Formula, Symmetry, Case, observed, Functional, Remark, Valence band maximum below the vacuum level [eV]
(11-20)-oriented Al2AsSb surface, P3m1, 12.5 Å film, -, PBEsol, -, 5.0
(11-20)-oriented Cd5S2SeTe2 surface, R3m, 6.5 Å film, -, LAK, -, 5.8
(11-20)-oriented ferroelectric lithium niobate surface, R3c, 7.7 Å film, -, PBEsol, -, 7.2
(11-20)-oriented CdO2Zn surface, P3m1, 13.5 Å film, -, PBEsol0, -, 7.0
(100)-oriented Pb6S5Se surface, C2/m, 19.2 Å film, -, LAK, -, 4.6
orthorhombic germanium selenide, -, "free-standing 2D crystal, 1 layer", "GeSe (orthorhombic layered, Pnma): ionisation energy = 5.48 eV (XPS)", LDA, -, 5.0
germanium diselenide (GeSe2), I-42d, "(110) surface, 10.7 Å film", -, HSE06, -, 6.8
InAlPAs, R3m, "(11-20) surface, 10.3 Å film", -, PBE, -, 5.2
(001)-oriented rock salt magnesium sulfide surface, Fm-3m, 12.9 Å film, -, WC, -, 5.5
magnesium oxide (MgO), Fm-3m, "(001) surface, 8.5 Å film", MgO (Fm-3m): ionisation energy = 6.7 eV (MIES), r2SCAN, -, 5.5
(10-10)-oriented wurtzite cadmium sulfide surface, P63mc, 7.2 Å film, CdS (P63mc): ionisation energy = 7.21 eV, PBE+D3(BJ), -, 6.0
WSSe, -, "Bi substituting for S in a sheet, 1 in 12", -, HSE06, "doubtful: the k-mesh, or the interpolation on it, may be too coarse", 5.6
(100)-oriented CdHgS2 surface, Pmn21, 4.2 Å film, -, HSE06@PBE, -, 6.6
Cs2AuCuO2, C2/m, "(010) surface, 11.6 Å film", -, r2SCAN, -, 2.3
(100)-oriented Cu2O3Sr surface, Cmmm, 7.8 Å film, -, PBEsol, -, 4.3
(100)-oriented AsGa3Sb2 surface, Imm2, 8.6 Å film, -, LDA, -, 4.8
(001)-oriented GeO4Si surface, P21, 7.0 Å film, -, PBE+D3, -, 8.0
(001)-oriented germanium-I surface, -, "8.5 Å film, hydrogen-capped", -, optB88-vdW, -, 5.0
(110)-oriented tetragonal germanium dioxide surface, -, 15.7 Å film, -, PBE+D3(BJ), -, 7.8
(110)-oriented SSeSn surface, I41md, 7.9 Å film, -, r2SCAN, -, 6.0
tetradymite-type Bi2Se2Te, -, "free-standing 2D crystal, 1 layer", -, HSE06@PBE, -, 6.2
(100)-oriented BrCu3I2 surface, Imm2, 6.3 Å film, -, HSE06, -, 6.0
(010)-oriented Mg4O5Zn surface, Immm, 6.3 Å film, -, LDA, -, 5.1
Ga2TeSe, -, "sheet, under +0.5% of biaxial strain in its plane", -, PBEsol, doubtful, 5.7
(11-20)-oriented SeTe4Zn5 surface, R3m, 4.2 Å film, -, r2SCAN, -, 5.7
barium yttrium tantalate (Ba2YTaO6), Fm-3m, "(110) surface, 12.0 Å film", -, PBE, -, 5.2
BAlN2, Pmn21, "(100) surface, 9.9 Å film", -, PBE, -, 5.1
(111)-oriented diamond cubic silicon surface, Fd-3m, "9.5 Å film, hydrogen-capped", -, PBE, -, 4.8
(001)-oriented monoclinic AlGaO3 surface, C2/m, 22.0 Å film, -, PBE+D3, -, 6.8
(11-20)-oriented GaInN2 surface, P3m1, 5.0 Å film, -, HSE06@PBE, -, 6.1
γ-GaSe, R3m, "sheet, 4 layers", GaSe (phase not stated): ionisation energy = 5.4 eV, HSE06@PBE, doubtful, 5.5
HfZrO4, Pmmn, "(010) surface, 7.2 Å film", -, HSE06@PBE, -, 7.1